{"compound": "Rb2PdF5", "space_group": "P4/mmm, #123", "system": "+1.2% isotropic strain within the (100) plane", "method": "MS0", "average DOS within approximately ±0.2 eV of the Fermi level [states/eV per atom]": 0.069}
{"compound": "ScTa5", "space_group": "P-62m, #189", "method": "LAK", "average DOS within approximately ±0.2 eV of the Fermi level [states/eV per atom]": 0.977}
{"compound": "ThCr2Si2-type LaCo2P2", "system": "P = 6 GPa", "method": "DFT (LDA)", "average DOS within approximately ±0.2 eV of the Fermi level [states/eV per atom]": 0.809, "spin polarization near the Fermi level [%]": 18.00, "maximum atom-resolved spin moment [μB]": 0.427, "observed": "LaCo2P2 (I4/mmm) at ambient pressure: ordered moment 0.46 μB (single crystal, for Co, 2 K, spontaneous magnetisation per Co)"}
{"compound": "InSn", "space_group": "P4/mmm", "method": "optB88-vdW", "average DOS within approximately ±0.2 eV of the Fermi level [states/eV per atom]": 0.533, "⟨v_F⟩ [10⁵ m/s]": 10.64}
{"compound": "NbSe", "space_group": "P63/mmc", "system": "on the lattice of NbS", "method": "r2SCAN+SOC", "average DOS within approximately ±0.2 eV of the Fermi level [states/eV per atom]": 0.581, "⟨v_F⟩ [10⁵ m/s]": 5.642}
{"compound": "CoPt3", "space_group": "C2/m, #12", "system": "+1.2% isotropic strain within the (001) plane", "method": "PBEsol+SOC", "average DOS within approximately ±0.2 eV of the Fermi level [states/eV per atom]": 1.245, "maximum atom-resolved spin moment [μB]": 1.995, "maximum absolute m_orb over all atomic sites [μB]": 0.067, "observed": "unstrained CoPt3 (L1_2 ordered, Pm-3m): ordered moment 1.64 μB (for Co, bulk, chemically ordered, polarized neutron scattering)"}
{"compound": "Nb4AlSiN2", "space_group": "P-6m2, #187", "method": "v2-sregTM", "average DOS within approximately ±0.2 eV of the Fermi level [states/eV per atom]": 0.394}
{"compound": "TiNiAgAl", "space_group": "F-43m, #216", "system": "P = 8 GPa", "method": "SCAN", "average DOS within approximately ±0.2 eV of the Fermi level [states/eV per atom]": 0.499, "⟨v_F⟩ [10⁵ m/s]": 3.714}